compound & space group & system & functional & remark & result & experiment \\
\hline
Ni9Hf7Ti2 & Cm, #8 & - & r2SCAN & - & average DOS within approximately ±0.4 eV of the Fermi level 0.897 states/eV per atom & - \\
Ti8C2N3 & C2/m, #12 & (110) slab, slab thickness = 5.1 Å & PBEsol & - & average DOS within approximately ±0.2 eV of the Fermi level 1.188 states/eV per atom & - \\
HfNi3Zn2 & P-3m1, #164 & (10-10) slab, slab thickness = 10.8 Å & PET-OMat-S (machine-learned potential) & - & surface energy γ 1.78 J m⁻² & - \\
RbPt2Se3 & R-3m, #166 & neutral Rb vacancy (VRb), 24-atom host supercell, chemical potentials taken from the elemental phases & LDA & doubtful: it includes the strain energy of another functional's geometry & energy of formation 3.09 eV & - \\
Sc3Pd2Al4 & P-6 & - & optB88-vdW & - & average DOS within approximately ±0.4 eV of the Fermi level 0.446 states/eV per atom & - \\
LiSeAsS & Pm, #6 & neutral Li on the S site (LiS), calculated in a cell of 48 atoms & HSE06 & - & calculated largest gap near E_F 0.272 eV; calculated energy gap between occupied and unoccupied states 0.000 eV & - \\
3R-GaSe & - & Li substitutional on Se (LiSe) (site 2 of 2), site fraction 1/14 & MS0 & - & net spin magnetization integrated over the cell 1 μ_B; largest single-site spin moment (m_max) 0.091 μ_B & - \\
HfZrMo4O16 & C2 & - & r2SCAN & - & energy of mixing ΔE_mix (reference states: HfMo2O8 and ZrMo2O8, both in space group C2/c) 0.251 meV atom⁻¹ & - \\
La3Al2 & P4/mbm & Sr substituting for La (6-fold site), 1 in 18 & r2SCAN & - & substitution energy E_sub 0.55 eV & - \\
CuRhF6 & R-3, #148 & - & PBEsol+DMFT & - & max. long-lived d moment (PM state) 0.944 μ_B; maximum short-time (τ = 0) d-shell moment 1.335 μ_B & - \\
inverse Heusler Mn2CoGa & F-43m & (110) surface, 6.0 Å film & N12 & doubtful & calculated E_g 0.00 eV & bulk Mn2CoGa (F-43m): band gap = 0 eV (metallic, no gap) \\
ZrCo3B2 & P6/mmm, #191 & Ga substitutional on B (GaB), site fraction 1/12 & r2SCAN+SOC & - & substitution energy E_sub 0.94 eV & - \\
YScN2 & Pmm2, #25 & Si substitutional on N (SiN) (site 6 of 8), site fraction 1/16 & r2SCAN & - & cell parameter a 4.768 Å; lattice constant b 4.785 Å; cell length c 9.586 Å; average bond length at the dopant site (6 nearest neighbors) 2.532 Å; relative change in volume per atom 4.127 % & - \\
V2Pt9Ga & P4/mmm, #123 & - & MACE-MPA-0 (machine-learned potential) & - & elastic constant C44 98.13 GPa; Poisson's ratio from the Hill-averaged bulk and shear moduli 0.332 & - \\
Sr2AlTe4 & P21/m & - & PBEsol & - & average DOS within approximately ±0.4 eV of the Fermi level 0.075 states/eV per atom & - \\
Mo3S2SeTe3 & Cm & - & r2SCAN+rVV10 & - & cell parameter a 13.64 Å; lattice constant b 3.381 Å; cell length c 10.88 Å; mass per unit volume 6.744 g/cm^3; average nearest-neighbor distance 2.520 Å; conventional-cell β 127.0 deg & - \\
MoSiC2 & R3m & - & PET-MAD-S 1.6 (machine-learned potential) & - & volume per atom 11.5 Å^3/atom & - \\
Sr2Au4Ga3Al & C222, #21 & In substitutional on Au (InAu) (site 3 of 3), site fraction 1/12 & r2SCAN & - & substitution energy E_sub 0.88 eV & - \\
AuSn4 & I41/a, #88 & (110) slab, slab thickness = 6.6 Å & LDA & - & surface energy γ 0.63 J m⁻² & - \\
Ga4SiO8 & C2/m, #12 & (001) slab, slab thickness = 7.5 Å & HSE06 & - & IP 7.72 eV & - \\
Sc2AlSi2 & P4/mbm & - & SCAN+rVV10 & - & volume per atom 17.2 Å^3/atom & - \\
Cs2BeO2 & C2/m, #12 & - & r2SCAN & - & cell parameter a 12.47 Å; lattice constant b 5.934 Å; cell length c 8.663 Å & - \\
CdNiF4 & - & slab cut parallel to the (010) plane, approximately 10 Å in thickness, {110}-oriented in the parent tetragonal frame, hydrogen in place of the outermost fluorine & HSE06 & - & largest single-site spin moment (m_max) 1.794 μ_B & - \\
Ca2ZrSnS6 & P21/c, #14 & (010) slab, slab thickness = 10.5 Å & PBEsol & - & average nearest-neighbor distance 2.514 Å; slab thickness between the outermost nuclei 9.333 Å; shortest interatomic distance d_min 2.356 Å & - \\